First-principles data

| compound | space group | system | functional | remark | result | experiment |
|---|---|---|---|---|---|---|
| majindeite (Mg$_2$Mo$_3$O$_8$) | - | La-for-Mo substitution, on 1 of 6 sublattice sites | mBEEF | doubtful: the cells may differ in a second way, such as a distortion that only some of them made, so their differences needn't come from the stated change | calculated widest gap near the Fermi level 0.747 eV; calculated gap between filled and empty levels 0.000 eV | - |
| Cd$_6$S$_5$Se | R3 | neutral S vacancy (site 3 of 3), 24-atom simulation cell | DFT-HSE06 | - | calculated widest gap near the Fermi level 1.913 eV; calculated gap between filled and empty levels 1.913 eV | - |
| monocalcium aluminate | P2$_1$/m | Rh-for-Al substitution (site 2 of 2), on 1 of 8 sublattice sites | DD-r2SCANH | - | calculated widest gap near the Fermi level 6.770 eV; calculated gap between filled and empty levels 6.770 eV | - |
| AuGaS2 | Cc | - | B3LYP | - | calculated widest gap near the Fermi level 2.701 eV; calculated gap between filled and empty levels 2.701 eV | - |
| zinc oxide | Pbca | - | r2SCAN+D3(BJ) | - | calculated widest gap near the Fermi level 1.240 eV; calculated gap between filled and empty levels 1.240 eV | ZnO (hexagonal): band gap = 3.2 eV (300 K, direct) |
| Mg3Zn4O7 | R3 | neutral O vacancy (site 3 of 3), 28-atom cell | DFT-PBEsol | - | calculated widest gap near the Fermi level 2.116 eV; calculated gap between filled and empty levels 2.116 eV | - |
| cesium silver bismuth bromide | I4/mmm | - | DFT-r2SCAN | - | calculated widest gap near the Fermi level 1.650 eV; calculated gap between filled and empty levels 1.650 eV | Cs2AgBiBr6 (cubic): band gap = 1.95 eV |
| CuK$_6$O$_8$Si$_2$ | P$\bar{1}$ | S-for-O substitution (site 3 of 4), 6.25% S-doped | PBEsol+U+D3(BJ) | - | calculated widest gap near the Fermi level 1.137 eV; calculated gap between filled and empty levels 1.137 eV | - |
| chalcopyrite CdSiAs2 | I-42d | Nb substituting for Cd, 1 in 10 | MS0 | doubtful | calculated widest gap near the Fermi level 0.364 eV | undoped CdSiAs2 (chalcopyrite, I-42d): band gap = 1.55 eV (298 K, direct) |
| Hf2SSe3 | P2/m | As substituting for S, 1 in 4 | r2SCAN+D3(BJ)-ATM | - | calculated widest gap near the Fermi level 0.528 eV; calculated gap between filled and empty levels 0.000 eV | undoped Hf2SSe3 (alloy, P-3m1): band gap = 1.35 eV (300 K, optical absorption edge) |
| zinc metastannate | Pnc2 | neutral Sn on the Zn site, 40-atom simulation cell | DFT-HSE06 | - | calculated widest gap near the Fermi level 2.089 eV; calculated gap between filled and empty levels 0.000 eV | undoped ZnSnO3 (R-3): band gap = 3.7 eV (powder, optical absorption) |
| In6P5As | P-4m2 | Se substituting for P (site 3 of 3), 1 in 10 | DFT-HSE06 | - | calculated widest gap near the Fermi level 0.886 eV; calculated gap between filled and empty levels 0.000 eV | - |
| Pb$_3$Se$_2$Sn$_3$Te$_4$ | Cm | Sb-for-Pb substitution (site 3 of 3), on 1 of 9 sublattice sites | DFT-PBEsol | doubtful: the result may owe much to the strain of another method's geometry | calculated widest gap near the Fermi level 0.213 eV | - |
| Ba2CdSe3 | Pnma | Bi substituting for Cd, 1 in 8 | DFT-HSE06 | - | calculated widest gap near the Fermi level 1.795 eV; calculated gap between filled and empty levels 0.000 eV | - |
| Ca2Ga2O5 | Ima2 | S substituting for O (6-fold site), 1 in 20 | DFT-PBEsol | - | calculated widest gap near the Fermi level 1.932 eV; calculated gap between filled and empty levels 1.932 eV | - |
| lutetium tantalate | P2$_1$/c | neutral Ta interstitial, 48-atom simulation cell | DD-PBE0 | - | calculated widest gap near the Fermi level 2.682 eV; calculated gap between filled and empty levels 1.434 eV; net spin moment of the cell 1 μB; largest spin moment on one atom 0.213 μB | - |
| CdZn3Te4 | Pmm2 | neutral Te vacancy (next to 2 Cd and 2 Zn), 32-atom cell | DFT-HSE06 | - | calculated widest gap near the Fermi level 2.243 eV; calculated gap between filled and empty levels 2.243 eV | - |
| Cd$_4$S$_3$Se | Pm | neutral Se vacancy, 32-atom simulation cell | sX-LDA | - | calculated widest gap near the Fermi level 1.776 eV; calculated gap between filled and empty levels 1.776 eV | - |
| KLaO$_6$Ti$_2$ | Imm2 | - | HISS | - | calculated widest gap near the Fermi level 4.168 eV; calculated gap between filled and empty levels 4.168 eV | - |
| AgCoF$_4$ | Cmmm | Ir-for-Co substitution, on 1 of 4 sublattice sites | DFT-HSE06 | not the ground state; doubtful: the run may have ended in a false, metastable or unconverged electronic or spin state | calculated widest gap near the Fermi level 0.997 eV; calculated gap between filled and empty levels 0.000 eV | - |
| cesium copper tribromide | C222$_1$ | neutral Cs vacancy (18-fold site), 40-atom simulation cell | DFT-HSE06 | doubtful: a missing or small moment may come from starting with too little spin, or none | calculated widest gap near the Fermi level 0.505 eV; calculated gap between filled and empty levels 0.000 eV | undoped CsCuBr3 (orthorhombic, face-sharing octahedral dimers, C2221): band gap = 1.8 eV (powder, 300 K, diffuse reflectance UV-Vis) |
| BiCd$_2$O$_6$Y | R3 | neutral Cd vacancy (site 1 of 2), 40-atom simulation cell | M05-2X | - | calculated widest gap near the Fermi level 2.846 eV; calculated gap between filled and empty levels 1.278 eV; net spin moment of the cell 2 μB; largest spin moment on one atom 0.376 μB | - |
| 2H-silver aluminate | - | P-for-O substitution, on 1 of 16 sublattice sites | DFT-HSE06 | - | calculated widest gap near the Fermi level 0.803 eV; calculated gap between filled and empty levels 0.000 eV | undoped AgAlO2 (β, cristobalite type): band gap = 2.83 eV |
| orthorhombic perovskite strontium stannate | Pnma | Nb-for-Sn substitution, on 1 of 8 sublattice sites | DFT-HSE06 | - | calculated widest gap near the Fermi level 3.622 eV; calculated gap between filled and empty levels 0.000 eV | undoped SrSnO3 (Pnma): band gap = 4.0 eV (approximate value) |
| As$_2$K$_2$Si | Ibam | - | DFT-HSE06 | - | calculated widest gap near the Fermi level 1.770 eV; calculated gap between filled and empty levels 1.770 eV | - |
| Cu$_2$HgSeSiTe$_3$ | Cm | Zn-for-Hg substitution, on 1 of 4 sublattice sites | DFT-HSE06 | - | calculated widest gap near the Fermi level 0.839 eV; calculated gap between filled and empty levels 0.839 eV | - |
| P4N3Cl11 | R3 | S substituting for N, 1 in 6 | SCAN0 | doubtful | calculated widest gap near the Fermi level 2.852 eV | - |
| KCuHfS3 | Cmcm | - | RS-DDH | - | calculated widest gap near the Fermi level 1.807 eV; calculated gap between filled and empty levels 1.807 eV | optical gap = 1.7 eV (roughly, at an unstated temperature, by diffuse reflectance, on a powder) |
| Ga$_2$InO$_6$Sc | Cm | - | DFT-r2SCAN | - | calculated widest gap near the Fermi level 2.734 eV; calculated gap between filled and empty levels 2.734 eV | - |
| cubic Y2O3 | Ia-3 | Pd substituting for Y (site 1 of 2), 1 in 16 | DSH | doubtful | calculated widest gap near the Fermi level 4.259 eV | undoped Y2O3 (Ia-3): band gap = 5.7 eV |
| MgO$_8$S$_2$Sr | R$\bar{3}$ | - | DFT-HSE06 | - | calculated widest gap near the Fermi level 8.110 eV; calculated gap between filled and empty levels 8.110 eV | - |
| Pb$_7$S$_2$Se$_2$Te$_3$ | P$\bar{1}$ | neutral Pb vacancy (next to 2 Se and 4 Te), 28-atom simulation cell | DFT-HSE06 | - | calculated widest gap near the Fermi level 1.114 eV; calculated gap between filled and empty levels 0.000 eV | - |